tetragonal mercury fluoride (Hg3F2) (I4/mmm) by HSE06 => theoretical band-gap energy 0.9 eV
NH4Cl (P-43m) by r²SCAN => theoretical band-gap energy 5.7 eV
hexagonal cesium aluminum fluoride (CsAl2F7) (P6/m) by r2SCAN+rVV10 => theoretical band-gap energy 7.9 eV
anti-CdCl2-type Cs2O by an optimally tuned hybrid with spin-orbit coupling => theoretical band-gap energy 2.6 eV [experiment: band gap 2.0 eV (n-type)]
monoclinic NaSiO2(OH) (P2_1) by HSE06 => theoretical band-gap energy 6.4 eV
tetragonal KMn2SbSe (I4mm) by r2SCAN+rVV10 => theoretical band-gap energy 0.6 eV
tetragonal AgSH (P4_1) by HSE06 => theoretical band-gap energy 3.0 eV
monoclinic gold phosphide (Au2P7) (C2/m) by HSE06 => theoretical band-gap energy 0.6 eV
RbAgO (I4/mmm) by HSE06 => theoretical band-gap energy 2.9 eV
Ba3In2P4 (C2/c), start: r²SCAN by GW (G0W0 from r2SCAN) => theoretical band-gap energy 2.0 eV
monoclinic CaBiO2Br (P2_1/m) by HSE06 => theoretical band-gap energy 4.5 eV
orthorhombic Ra2Sr(O2)3 (Immm) by HSE06 => theoretical band-gap energy 4.1 eV
cubic sodium tantalum fluoride (NaTaF6) (Fm-3m) by r2SCAN0 => theoretical band-gap energy 10.1 eV
tetragonal ordered Na2Se0.5S0.5 (P4/mmm) by HSE06 => theoretical band-gap energy 3.2 eV
tetragonal actinium iron phosphide (AcFe2P2) (I4/mmm) by r²SCAN => theoretical band-gap energy 0.0 eV
rhombohedral NaLi3(SO4)2 (R-3m) by HSE06 => theoretical band-gap energy 7.7 eV
tetragonal cesium nickel oxide (Cs2NiO2) (I4/mmm) by HSE06 => theoretical band-gap energy 4.2 eV
cubic calcium chloride (CaCl2) (Fm-3m) by DD-RSH-CAM => theoretical band-gap energy 8.2 eV [experiment: CaCl2 (Pnnm): band gap 10.5 eV (single crystal, XPS and quantum yield)]
rhombohedral KLiB2O3F2 (R32) by HSE06 => theoretical band-gap energy 7.9 eV
BaPb2F6 (P3) by PBE0 => theoretical band-gap energy 5.9 eV
monoclinic MgGe2F6 (P2_1/c) by HSE06 => theoretical band-gap energy 6.0 eV
rhombohedral iron chromium oxide (Fe3Cr3O8) (R-3m) by r2SCAN+U => theoretical band-gap energy 0.8 eV
chalcopyrite MgSiP2 (I-42d) by HSE06 => theoretical band-gap energy 2.0 eV [experiment: band gap 2.2 eV]
tetragonal Ga2TeSe2 (I4_1md) by HSEsol => theoretical band-gap energy 2.5 eV
hexagonal uranium aluminum silicide (UAlSi) (P6/mmm) by PBE => theoretical band-gap energy 0.0 eV
Ho5Ni3Be (C2/m) by r²SCAN (remark: 4f levels left out) => theoretical band-gap energy 0.0 eV
monoclinic copper iodide (CuI) (Cm) by HSE06 => theoretical band-gap energy 0.5 eV [experiment: CuI (zincblende, F-43m): band gap 3.1 eV]
ZnB2O4 (I-4) by r²SCAN => theoretical band-gap energy 5.6 eV
monoclinic lithium mercury arsenide (Li4HgAs2) (C2/m) by r²SCAN => theoretical band-gap energy 0.4 eV
cubic ZnPo (F-43m) by HSE06 => theoretical band-gap energy 0.5 eV
hexagonal lithium tantalum oxide (Li3TaO4) (P6_3mc) by HSE06 => theoretical band-gap energy 7.0 eV [experiment: Li3TaO4 (alloy, Fm-3m): band gap 4.65 eV]
CuAu3S2 (C2/c) by r²SCAN => theoretical band-gap energy 1.7 eV